Simulation summary

Calculations on Fe incorporated on the Co sublattice (Fe_Co) (site 1 of 2) in Co2Y5Si (space group Fmmm, orthorhombic) (1 in 8) with r2SCAN (remark: doubtful: the cells may be in different spin or electronic states, so their differences needn't come from the stated change) yield a substitutional energy of -0.29 eV.
With PBEsol, we obtain for the (11-20) surface of Co2NiCu3 (space group P3m1) (4.9 Å film) a net magnetization of 0.68 μB per atom.
Calculations on WSi2O6 (space group C2/c, monoclinic) with HSE06 yield a calculated largest energy gap near the Fermi level of 2.082 eV and a calculated energy gap between occupied and unoccupied states of 1.233 eV.
Calculations on BGe5N8 (space group P1) (far pair) with PBEsol (remark: doubtful: the moment doesn't fit the electron count, so bands are partly filled on this k-mesh) yield a total spin moment per cell of 1.5 Bohr magnetons and a maximum atom-resolved spin moment of 0.298 Bohr magnetons.
Calculations on the (100) surface of MgMnP (space group P4/nmm) (3.7 Å film) with r2SCAN yield a DOS near EF (about ±0.2 eV) of 0.163 states/eV per atom, a spin polarization near the Fermi level of 48.57 % and a maximum atom-resolved spin moment of 3.988 Bohr magnetons.
With r2SCAN+D3(BJ), we obtain for a sheet of RhPoAt (space group C2/m) (1 layer) a conduction band minimum below the vacuum level of 3.89 eV.
With r2SCAN, we obtain for V5S4 (space group I4/m) a volume of 14.0 A^3/atom. When V5S4 (I4/m) is measured, the volume is 14.47 Å³/atom (diffraction).
With MS-B86bl, we obtain for TaMo7 (space group P4/mmm) a DOS near EF (about ±0.4 eV) of 0.510 states/eV per atom.
Calculations on a neutral La monovacancy (V_La) in Pd2LaO4 (space group I41/a, tetragonal) (28-atom cell) with LAK yield a DOS near EF (about ±0.4 eV) of 0.716 states/eV per atom.
Calculations on Mo2TaTi2(0001) (space group R-3m, rhombohedral) (4.6 Å film) with PBEsol yield a calculated band gap Eg of 0.00 eV.
Calculations on Fe incorporated on the Pt sublattice (Fe_Pt) (site 1 of 2) in Pt2IrLa3 (space group C2/m, monoclinic) (1 in 12) with r2SCAN yield a DOS near EF (about ±0.4 eV) of 0.599 states/eV per atom, a spin polarization near the Fermi level of -1.27 %, a total spin moment per cell of 1.941 Bohr magnetons and a maximum atom-resolved spin moment of 2.670 Bohr magnetons.
Calculations on Pb incorporated on the As sublattice (Pb_As) (3-fold site) in As3Se2 (space group R-3m, rhombohedral) (1 in 21) with HSE06+D3(BJ) yield a DOS near EF (about ±0.4 eV) of 0.216 states/eV per atom.
With PBEsol, we obtain for ordered RbBe4As0.5P2.5 (space group P2/m, monoclinic) a volume of 16.2 A^3/atom.
With MVS, we obtain for MAX-phase GaV2C a DOS near EF (about ±0.4 eV) of 0.531 states/eV per atom.
Calculations on a neutral Nb antisite on the Sc site (Nb_Sc) in Nb2ScSi2 (space group P4/mbm, tetragonal) (30-atom cell) with HSE06 (remark: doubtful) yield a DOS near EF (about ±0.4 eV) of 0.294 states/eV per atom.
Calculations on the (001) surface of CrNi4 (space group I4/m) (6.9 Å film) with PBEsol yield a surface energy σ of 2.86 J m-2.
With HSE06, we obtain for ordered NaCdAs0.75P0.25 (space group P-43m, cubic) an effective mass of electrons of 0.03 m_0.
Calculations on Ga7LiNb10 (space group P1, triclinic) (middle pair) with r2SCAN yield a minimum Li–Li separation of 3.986 Å.
With LDA, we obtain for ordered Ga0.8Al0.2Sb(100) (space group I-4m2, tetragonal) (6.5 Å film) (remark: doubtful: the gap is so narrow that the bands may be crossed or inverted) a calculated band gap Eg of 0.07 eV. As measured, Ga0.8Al0.2Sb (alloy, F-43m) has a band gap of 0.94 eV (300 K, cast ingot, p-type 8.6e17 to 2.8e18 cm-3, optical).
With HSE06, we obtain for ordered BaSi0.25Ge1.75 (space group R3, rhombohedral) a volume of 27.5 A^3/atom.
With r2SCAN, we obtain for a neutral O monovacancy (V_O) (next to 1 Nb) in NbLa2O5 (space group I4/m, tetragonal) (32-atom cell) an average outward relaxation of the first-neighbor shell around the defect of 0.202 Å and a largest displacement of a host atom of 0.434 Å.
With DD-RSH-CAM, we obtain for a neutral O monovacancy (V_O) (site 2 of 4) in sodium lanthanum titanate (space group Pmn21, orthorhombic) (40-atom cell) a calculated largest energy gap near the Fermi level of 3.103 eV, a calculated energy gap between occupied and unoccupied states of 0.000 eV and a maximum atom-resolved spin moment of 0.144 Bohr magnetons.
With r2SCAN, we obtain for a neutral Ir antisite on the W site (Ir_W) (site 3 of 5) in CuIr5MoW5 (space group Pm, monoclinic) (24-atom cell, from the pure elements) an energy of formation of -0.17 eV.
Calculations on a (11-20)-oriented film of LuFrS2 (about 8 Å thick (on the ordered crystal's own axes)) with HISS yield a calculated band gap Eg of 3.54 eV.
Calculations on ordered Mn3Al0.5Ga0.5 (space group P4/mmm, tetragonal) with WC yield a net magnetization of 0.72 μB per atom.
With LDA+U, we obtain for Tl incorporated on the In sublattice (Tl_In) in MnIn2TeO8 (space group Cmmm, orthorhombic) (25% Tl) a total spin moment per cell of 5.999 Bohr magnetons and a maximum atom-resolved spin moment of 3.047 Bohr magnetons.
With LAK, we obtain for a neutral O monovacancy (V_O) (site 2 of 10) in triclinic hilgardite (Ca2H2B5O10Cl) (space group P1, triclinic) (40-atom cell, from the pure elements) (remark: doubtful: it includes the strain energy of another functional's geometry) an energy of formation of 6.31 eV.
With HSE06, we obtain for PdCs2S2 (space group Immm, orthorhombic) a volume of 29.4 A^3/atom.
Calculations on a (001)-oriented film of GaInCa3 (about 8 Å thick ({110} on the underlying tetragonal axes), with Li for the outermost Ca) with r2SCAN yield a calculated band gap Eg of 0.00 eV.
With HSE06, we obtain for a neutral Te monovacancy (V_Te) (site 4 of 6) in GaIn6Te6Se (space group Cm, monoclinic) (42-atom cell, from the pure elements) (remark: doubtful: it includes the strain energy of another functional's geometry) an energy of formation of 0.89 eV.
With HSE06, we obtain for Al2Ni3Co2(100) (space group C2/m, monoclinic) (7.5 Å film) (remark: doubtful: the cells may be in different spin or electronic states, so their differences needn't come from the stated change) a maximum atom-resolved spin moment of 2.076 Bohr magnetons.
Calculations on Ag substituting for Mn in MnBiVO5 (space group P1) (1 in 4) with PBEsol+DMFT yield a largest paramagnetic-state d-shell local moment at long times of 4.817 Bohr magnetons and a max. instantaneous d moment of 4.836 Bohr magnetons.